DFT results

LuPd2Sb in Fm-3m by LAK => V/N 19.8 Å3/atom
AgPdSn2 in P-3m1 by MACE-MPA-0 (machine-learned potential) => V/N 22.5 Å3/atom
rock-salt BaS in Fm-3m, +1.5% biaxial strain in the (111) plane by DFT-PBE => V/N 33.7 Å3/atom; vs experiment: unstrained BaS (Fm-3m): volume = 32.58 Å³/atom (diffraction)
ordered CdS0.5Se0.5 in P-4m2, ε_[001] = +1%, uniaxial by rev-vdW-DF2 => V/N 27.7 Å3/atom
NiPtAl in I4mm by DFT-PBEsol => V/N 12.8 Å3/atom
rock-salt CaS in Fm-3m by DFT-PBE => V/N 23.4 Å3/atom; vs experiment: volume = 23.03 Å³/atom (diffraction)
B11 ZrAg by MEAM (force field) => V/N 20.0 Å3/atom; vs experiment: volume = 19.85 Å³/atom (diffraction)
TiAl3-type TaGa3 by DFT-PBE => V/N 16.1 Å3/atom; vs experiment: volume = 16.05 Å³/atom (diffraction)
Ta2NbCN2 in P-6m2 by PET-MAD-S 1.6 (machine-learned potential) => V/N 11.1 Å3/atom
BaCuSF in P4/nmm by LAK => V/N 19.7 Å3/atom
SiGe3O8 in Immm by DFT-PBEsol => V/N 9.0 Å3/atom
Sc2GaN3 in I4/mmm, -4.5% uniaxial strain along [001] by MACE-MPA-0 (machine-learned potential) => V/N 10.9 Å3/atom
KTaO3 in Pm-3m, -3.6% biaxial strain in the (001) plane by DFT (r2SCAN) => V/N 12.0 Å3/atom; vs experiment: unstrained KTaO3 (Pm-3m): volume = 12.69 Å³/atom (298 K, diffraction)
Lu in P6_3/mmc, ε_[0001] = -1%, uniaxial by DFT (r2SCAN) => V/N 28.8 Å3/atom; vs experiment: unstrained Lu (P63/mmc): volume = 29.50 Å³/atom (diffraction)
BeTe in F-43m, at 2 GPa by PET-OMat-S (machine-learned potential) => V/N 22.0 Å3/atom
matlockite-type SrFCl in P4/nmm by DFT-PBEsol => V/N 19.3 Å3/atom; vs experiment: volume = 19.74 Å³/atom (diffraction)